DFT results

CaPtGe (I4₁md) was studied in PBEsol, where its e-ph-limited resistivity at 300 K, minimised over current direction equals 80.44 μΩ cm, its resistivity anisotropy ρ_max/ρ_min equals 1.15, its phonon contribution to the electrical resistivity at 77 K (Ziman formula) equals 17.26 μΩ cm, its temperature coefficient of resistivity (TCR) due to electron-phonon scattering at 300 K equals 0.35 % per K, its Drude relaxation time at 300 K equals 6.1 fs and its PBEsol plasma energy equals 3.08 eV.
Within r²SCAN+rVV10, K₂NaBi (P6₃/mmc) is found to have a calculated band gap of 0.38 eV.
Within r2SCAN, Na₂TlTaSe₄ (Fmm2) (remark: without LO-TO splitting) is found to have a top zone-centre optical mode of 273 cm⁻¹.
Within r2SCAN, BaRh (R3̄m) is found to have a magnetic moment of 0.35 μB per atom.
ZrNbS4 (P2/m) was studied in r2SCAN, where its theoretical density equals 3.94 g/cm³, its E_hull (compound itself excluded from the hull) equals 65 meV per atom, its energy of cohesion equals 5.43 eV per atom and its DOS at EF equals 0.42 per eV per atom.
Within r²SCAN+rVV10, Ba5Zr5Ge2S19 (P21) is found to have a lowest optical phonon frequency at Γ of 30 cm⁻¹, a frequency of the highest optical mode at the Γ point (LO–TO splitting included) of 450 cm⁻¹ and an average frequency of the IR-active modes of 88 cm⁻¹.
Within HSE06, NaLiZrF₆ (P3̄1m) is found to have a calculated band gap of 9.17 eV.
K₄GeSe₄ (P4̄3n) was studied in r²SCAN+rVV10, where its calculated smallest valence-to-conduction band separation at the same k-point equals 2.62 eV.
Hg₂AlPSe₂ (Imm2) was studied in r²SCAN with spin-orbit coupling, where its r2SCAN spin splitting at the valence band maximum equals 3 meV, its Rashba spin-orbit coupling strength at the top of the valence band in r2SCAN equals 0.12 eV Å, its r2SCAN share of the spin texture along one axis near the VBM equals 75 %, its overall single-axis fraction of the VBM spin texture (r2SCAN) equals 75 % and its CBM spin splitting (r2SCAN) equals 5 meV.
Within r2SCAN, ordered Sn₀.₅Si₀.₅N (Cmce) is found to have a ΔHf of -0.44 eV per atom.
ordered CuTe₀.₅Se₀.₅ (P4̄m2) was studied in r2SCAN, where its volume equals 22.4 Å3/atom.
Within a calculation of effective masses (r²SCAN on HSE06's structure, without spin-orbit coupling), NaInSeS (R3m) is found to have an energy separation between the VBM and the opposite-spin valence band edge of 0.00 eV.
cesium auride (P6₃/mmc) was studied in r²SCAN+rVV10, where its hyperbolic bandwidth equals 0.00 eV, its CIELAB chroma equals 6, its L* equals 56, its CIELAB red–green component equals 6, its colour coordinate b* equals 1 and its smallest eigenvalue of the plasma frequency tensor equals 1.53 eV.
SnAsI (Pnma) was studied in r²SCAN, averaged at 300 K, where its mean hole effective mass mh* equals 0.77 m_0.
RbTlWO₄ (C2) was studied in r2SCAN, where its static dielectric constant equals 9.9.
Within r²SCAN+rVV10, HfTa₂H₄ (I4₁/a) is found to have a volume of 9.5 Å3/atom.
Within r²SCAN+rVV10, NaNbO₂F₂ (P2₁/c) is found to have a calculated band gap of 3.96 eV.
LiPdAl₂ (Fm3̄m) was studied in r2SCAN, where its spin polarization of the current (negative for minority spin) equals 0.0 %, its minimum plasma frequency over all directions equals 7.30 eV, its max. eigenvalue of the ωp tensor equals 7.30 eV, its resistivity × mean free path (ρλ) equals 10.8 10⁻¹⁶ Ω m², its resistivity × electron MFP, best axis equals 10.8 10⁻¹⁶ Ω m² and its resistivity scaling figure of merit ρ0 × λ (worst axis) equals 10.8 10⁻¹⁶ Ω m².
Zn₃SiO₅ (P1) was studied in HSE06, where its ΔHf equals -1.94 eV per atom.
Within r²SCAN+rVV10, Na2ZnCl4 (I-42m) is found to have a theoretical density of 2.11 g/cm³ and an energy of cohesion of 3.08 eV per atom.
Within r2SCAN, ThW2O8 (I4/m) is found to have a volume of 19.4 Å3/atom.
Li₂Cd₂In (R3m) (wavelength: 300, thickness: 10) was studied in PBEsol, for the best-conducting or the mean polarisation, where its lowest plasmon energy for the most conductive or the average polarisation equals 9.14 eV.
Within LDA, L12 Pt₃Sn is found to have a ΔHf of -0.39 eV per atom. Experimentally, Pt3Sn (Pm-3m) has a formation enthalpy of -200 kJ/mol (give or take 0.022, at 298 K, by direct calorimetry).
Within r²SCAN+rVV10, rock-salt lanthanum monosulfide is found to have a r2SCAN full-QHA average linear CTE at 300 K of 9.7 10⁻⁶/K and a fraction of the positive thermal expansion cancelled by negative-Grüneisen phonons at 300 K (r2SCAN) of 1 %. In experiments on LaS (Fm-3m), the linear thermal expansion coefficient is 11.6 10⁻⁶/K (300 K).
Within PBEsol, quasi-harmonic to first order, AuGa (Pnma) is found to have a mean linear thermal expansivity at 300 K calculated with the PBEsol functional of 17.3 10⁻⁶/K, an average αL (PBEsol, 300–1000 K) of 17.7 10⁻⁶/K and a thermodynamic Gruneisen parameter γth from PBEsol at T = 300 K of 2.33.
Within at 0 K, the Pockels tensor, germylrubidium (P2₁/m) is found to have a largest component of the clamped Pockels tensor of 0.00 pm/V, a best-direction ratio of clamped n³r to the dielectric constant along the field of 0.00 pm/V and a largest product of refractive index cubed and clamped Pockels coefficient of 0.00 pm/V.
Y₂Sc₂Pb₂C (I4/mmm) was studied in r2SCAN, where its theoretical density equals 7.01 g/cm³, its E_hull (compound itself excluded from the hull) equals -98 meV per atom, its energy of cohesion equals 5.10 eV per atom and its DOS at EF equals 0.05 per eV per atom.
Within PBEsol, scandium tantalate (I4̄m2) (temperature: 300) is found to have a lattice thermal conductivity along the most conductive direction at 300 K from the Boltzmann transport equation with PBEsol of 15.07 W/m-K, a PBEsol lattice thermal conductivity along the least conductive direction at 300 K of 4.57 W/m-K, a κL,max/κL,min (PBEsol, 300 K) of 3.3, an average lattice thermal conductivity of the isotopically pure crystal at 300 K (BTE, PBEsol) of 11.57 W/m-K, a phonon ⟨Γ/ω⟩ at 300 K (PBEsol, BTE) of 2.1 % and a relative contribution of phonon coherences to the lattice thermal conductivity at 300 K (BTE, PBEsol) of 3 %.
Li₇TlSe₂ (I4/mmm) was studied in PBE, where its ΔHf equals -0.83 eV per atom.
Within r2SCAN, Li₃SiO₃F (Cmc2₁) is found to have a calculated band gap of 6.20 eV.
Within phonons alone in PBEsol, at 300 K, δ-TiH2 (Fm-3m) is found to have an electronic mean free path ℓ at T = 300 K of 2.4 nm.
Within r²SCAN+D4, CdSb₂Br₂ (P3̄m1) is found to have a calculated band gap of 1.05 eV.